compound, space group, system, method, remark, result, measured
rutile TiO2, -, -, r2SCAN+U, -, V/N 10.4 Å³ per atom, volume = 10.40 Å³/atom (diffraction)
Cu2GeTeS2, Imm2, Au on Cu's site, "the study of a defect (r2SCAN, against HSE06's band edges)", -, "energy of formation of the defect with the Fermi energy at the gap centre, in the growth limit that favours it 0.74 eV", -
HgCd4Te5, R3m, -, DFT-r2SCAN, -, V/N 35.3 Å³ per atom, -
SnGa4Sb2Te, "I-42m, #121", -, r2SCAN with spin-orbit coupling, -, split-off energy Δ0 at the VBM in r²SCAN 0.666 eV; r²SCAN spin-splitting energy ΔE at the VBM 0.000 meV; spin splitting at the bottom of the conduction band with the r2SCAN meta-GGA 0.000 meV; linear spin-splitting coefficient at the conduction band minimum (r2SCAN) 0.10 eV Å; relative weight of the Rashba component in the r2SCAN conduction-band-edge spin texture 0.00 %, -
SnPdTm(101) surface, "Pnma, #62", -, RPBE, "on (101), next to Pd, Sn and Tm", "dissociation barrier of adsorbed N2 (RPBE) 1.95 eV; activation barrier Ea for dissociating gaseous N2 on the surface, calculated with the RPBE functional 1.66 eV; final-state energy EFS for N2 dissociation (adjacent fragments, RPBE) 0.30 eV; RPBE transition-state energy for N2 dissociation 1.658 eV", -
InGeSe3, "P-31m, #162", -, DFT-r2SCAN, -, mass per unit volume 5.24 g/cm^3; formation energy ΔEcp relative to the most competing phases -31 meV atom⁻¹; cohesive energy (E_coh) 3.29 eV atom⁻¹, -
FeTiGe2, "Pbam, #55", -, DFT-r2SCAN, -, elongation ratio of the Wulff shape 1.04; flatness of the equilibrium crystal habit 1.038; percentage of total facet area from the dominant form in the equilibrium morphology 25 %; average surface energy γ_avg of the Wulff particle 1.41 J/m^2; 5 nm particle formation energy -0.194 eV atom⁻¹; Wulff crystal sphericity 0.95, -
Zr4HfN(001) surface, "C2/c, #15", -, DFT-r2SCAN, -, surface energy γ 2.13 J/m^2, -
alpha-GaGeTe, -, -, r2SCAN+D4, -, V/N 27.8 Å³ per atom, -
PdCoSi(210) surface, "Pnma, #62", slab: large, DFT-r2SCAN, -, r²SCAN adsorption energy of H2O -0.54 eV; r²SCAN adsorption energy of NH3 -0.91 eV; adsorption energy of H2O relative to that of NH3 at the r²SCAN level 0.373 eV, -
YCu3S3, R-3, -, DFT-r2SCAN, -, magnetic moment per atom 0.00 μB/atom, -
PbS, "Cmcm, #63", -, HSE06+D3, -, calculated smallest valence-to-conduction band separation at the same k-point 1.61 eV; calculated energy gap including spin-orbit interaction 1.21 eV; mass per unit volume 8.08 g/cm^3; formation energy ΔEcp relative to the most competing phases 15 meV atom⁻¹, "PbS (phase not stated): band gap = 0.41 eV (bulk crystal), density = 7500 kg/m³, or 7.5 g/cm³ (cubic); PbS (rocksalt, Fm-3m): smallest direct gap = 0.41 eV (300 K)"
ZrAg2Cs2Te4(010) surface, "C222, #21", -, r2SCAN+rVV10, -, ionisation energy 2.60 eV, -
InSb-IV, "Cmcm, #63", -, r2SCAN+rVV10, -, modulus of rigidity (G) 21 GPa; Young's modulus E 55 GPa, "InSb (F-43m): shear modulus = 22.1 GPa (isotropic average of measured elastic constants); InSb (zincblende, F-43m): Young's modulus = 61.9 GPa (isotropic polycrystal average)"
K3TlTe2O6, "P-3, #147", -, DFT-HSE06, -, calculated band gap 3.97 eV, -
HgCe3O, "Pm-3m, #221", -, r2SCAN+rVV10, -, V/N 23.5 Å³ per atom, -
Zn4Te3S, P-43m, (110) surface, DFT-r2SCAN, -, surface energy γ 0.31 J/m^2, -
CdAs2O6, "P-31m, #162", -, DFT-r2SCAN, -, formation energy per atom -1.41 eV atom⁻¹, -
W2Gd2O9, "P21/c, #14", -, "r2SCAN (on a learned potential's structures, which DFT didn't relax again where its forces were small, with any size correction from that potential's own relaxations)", -, interstitial H migration barrier along the lowest-energy path 0.895 eV, -
Cr3Al, Pm-3n, -, DFT-r2SCAN, -, V/N 14.5 Å³ per atom, -
S4N2, P42nm, -, "derived from HSE06, and from the study of self-trapping (r2SCAN+rVV10, with the carrier's self-interaction removed), with any spin-orbit correction", -, calculated separation of the self-trapped hole level from the CBM (any SOC correction included in the gap) 1.67 eV, -
Sn8Ge7IrF48, "Fmmm, #69", -, r2SCAN0, the magnetic order is undecided, magnetic moment per atom 0.02 μB/atom, -
Ag2TeS, "Cmc21, #36", -, DFT-r2SCAN, -, formation energy per atom -0.04 eV atom⁻¹, -
CdAsP, Pna21, (111) surface, DFT-r2SCAN, may be polar, surface energy γ 0.60 J/m^2, -